{"compound": "B1 potassium chloride (001) surface", "system": "12.5 Å film", "lab value": "KCl (Fm-3m): ionisation energy = 8.72 eV (photoelectric threshold)", "method": "r²SCAN", "E_vac − E_VBM [eV]": 6.55}
{"compound": "Li4NaF5", "space_group": "I4/mmm", "system": "Cd substituting for Li (site 1 of 2), 1 in 20", "method": "PBEsol", "ΔE_sub [eV]": 5.45}
{"compound": "orthorhombic tridymite (SiO2)", "space_group": "C2221", "lab value": "SiO2 (amorphous, fused silica): band gap = 9.0 eV (298 K)", "method": "HSEsol", "calculated E_gap [eV]": 7.23}
{"compound": "In", "space_group": "Fm-3m", "lab value": "In (I4/mmm): volume = 26.02 Å³/atom (diffraction)", "method": "PBE", "V/N [Å³ per atom]": 27.9}
{"compound": "PbSnO2", "space_group": "No. 129", "method": "PBE+D3(BJ)", "calculated E_gap [eV]": 0.54}
{"compound": "Mo2C", "space_group": "Pbcn", "system": "(001) surface, 10.4 Å film", "method": "optB88-vdW", "remark": "doubtful: it includes the strain energy of another functional's geometry", "E_surf [J/m^2]": 3.38}
{"compound": "ordered Si2.5Ge1.5C", "space_group": "No. 8", "system": "Sn_Ge center (site 2 of 3), 1 in 9", "method": "PBEsol", "density of states within about 0.4 eV of the Fermi energy [states/eV per atom]": 0.145}
{"compound": "rutile titanium dioxide", "space_group": "No. 136", "system": "Sb_Ti center, 1 in 8", "method": "PBE0", "calculated HOMO-LUMO energy gap ΔEHL [eV]": 0.000}
{"compound": "ordered Ge0.5Sn0.5O2", "space_group": "No. 5", "method": "PBE+D3(BJ)", "enthalpy of formation [eV atom⁻¹]": -1.44}
{"compound": "C (carbon)", "system": "B_C center in a sheet, 1 in 54", "method": "LDA", "vacuum work function [eV]": 5.19}
{"compound": "InGa5P5Sb", "space_group": "No. 156", "system": "Sb_i^0 center, 36-atom cell, from the pure elements", "method": "MS2", "remark": "doubtful: it includes the strain energy of another functional's geometry", "formation enthalpy [eV]": 3.55}
{"compound": "ordered Hf0.5Ti0.5Si2 (110) surface", "space_group": "No. 22", "system": "8.5 Å film", "method": "PBEsol", "vacuum work function [eV]": 4.16}